{"compound": "SnIn2Se4", "system": "2D form", "method": "PBEsol", "remark": "doubtful: it includes the strain energy of another functional's geometry", "formation energy [eV/atom]": -0.45}
{"compound": "β-quartz GeO2", "system": "pressurized to 4 GPa", "method": "PET-OMAD-S (machine-learned potential)", "average volume per atom [Å^3/atom]": 15.7, "experiment": "GeO2 (P42/mnm) at ambient pressure: volume 9.23 Å³/atom (diffraction)"}
{"compound": "Zn4SiGe3N8", "space_group": "P1", "system": "+2.4% uniaxial strain along [010]", "method": "PBE", "conduction-band effective mass [m₀]": 0.21}
{"compound": "trigonal CdHgSSe", "space_group": "P3m1", "method": "Stillinger-Weber (force field)", "average volume per atom [Å^3/atom]": 26.4}
{"compound": "MnPO4", "space_group": "Cmcm", "system": "+1% biaxial strain in the (001) plane", "method": "PBE", "average volume per atom [Å^3/atom]": 11.3}
{"compound": "orthorhombic MgCoO2", "space_group": "Pmc2_1", "system": "(001) biaxial strain, ε = -2.25%", "method": "rigid-ion Morse (force field)", "average volume per atom [Å^3/atom]": 11.8}
{"compound": "Sn2SeS", "system": "2D form", "method": "LDA", "formation energy [eV/atom]": -0.36}
{"compound": "hexagonal In2Bi", "space_group": "P6/mmm", "method": "r2SCAN", "mean magnitude of the group velocity on the Fermi surface [10⁵ m/s]": 10.37}
{"compound": "Li2TaNbO6", "space_group": "R3", "system": "+0.8% biaxial strain in the (0001) plane", "method": "LDA", "average volume per atom [Å^3/atom]": 10.3}
{"compound": "hexagonal EuCo2NiSn2", "space_group": "P-62m", "method": "PBE+U", "net magnetic moment μ [μB/atom]": 1.08}
{"compound": "ZrPd6Ge3Si3", "space_group": "P-6m2", "method": "PET-OMat-S (machine-learned potential)", "average volume per atom [Å^3/atom]": 16.2}
{"compound": "Na3CaYSe4", "space_group": "P-43m", "method": "PBE", "min. optical phonon freq. at Γ (imag. as negative) [1/cm]": 48.22}
{"compound": "monoclinic CdZn3O4", "space_group": "C2/m", "method": "LDA", "density [g cm⁻³]": 7.635, "mean nearest-neighbour (NN) spacing [Å]": 2.098, "unit cell dimension a [Å]": 10.13, "lattice parameter b [Å]": 3.036, "lattice parameter c [Å]": 5.350, "∠(a, c) of the conventional cell [°]": 99.92}
{"compound": "orthorhombic InGa3NAs3", "space_group": "Pmm2", "method": "PBE", "formation energy [eV/atom]": -0.20}
{"compound": "SbInSe2Te", "system": "2D form", "method": "GLLB-SC", "calculated minimum direct band gap [eV]": 0.557}
{"compound": "monoclinic TaNb3O8", "space_group": "P2/m", "method": "PBE+D3(BJ)", "density [g cm⁻³]": 6.696, "mean nearest-neighbour (NN) spacing [Å]": 2.040, "unit cell dimension a [Å]": 5.451, "lattice parameter b [Å]": 2.979, "lattice parameter c [Å]": 9.208, "∠(a, c) of the conventional cell [°]": 102.9}
{"compound": "monoclinic Cu3In2AlO6", "space_group": "C2/m", "system": "pressurized to 3 GPa", "method": "AM05", "conduction-band effective mass [m₀]": 0.48}
{"compound": "triclinic CuMnO2", "space_group": "P-1", "method": "PBEsol", "remark": "doubtful: the k-points may have missed a band edge, or a crossing of bands", "conduction-band effective mass [m₀]": 0.81}
{"compound": "PbHf2SiO8", "space_group": "P2", "method": "MS2", "calculated minimum direct band gap [eV]": 2.390}
{"compound": "trigonal Ge2SeTe", "space_group": "P3m1", "system": "-0.75% strain applied along the [11-20] axis", "method": "PBEsol", "E_strain [meV per atom]": 0.345, "stress along the uniaxial loading direction (positive for tension) [GPa]": -0.571}
{"compound": "antifluorite Na2Se", "space_group": "Fm-3m", "system": "(110) biaxial strain, ε = -1%", "method": "GW (G0W0 from PBE)", "calculated minimum direct band gap [eV]": 3.574}
{"compound": "trigonal PtS2", "space_group": "P-3m1", "system": "(0001) biaxial strain, ε = +1.6%", "method": "GFN1-xTB (tight binding)", "E_strain [meV per atom]": 0.922, "direction-averaged in-plane stress σ_ip (positive for tension) [GPa]": 0.761}
{"compound": "Zn2SnGeO6", "space_group": "R3", "system": "-0.8% biaxial strain in the (10-10) plane", "method": "SevenNet-0 (machine-learned potential)", "average volume per atom [Å^3/atom]": 10.7}
{"compound": "tetragonal BaSrHfSnO6", "space_group": "P4_2/mmc", "system": "(001) plane strained biaxially by -4.5%, remaining dimensions unchanged", "method": "PBEsol", "mean nearest-neighbour (NN) spacing [Å]": 2.140, "shortest center-to-vertex distance in the Hf coordination polyhedron [Å]": 1.965, "distance from hafnium to the furthest atom in its first coordination sphere [Å]": 2.064}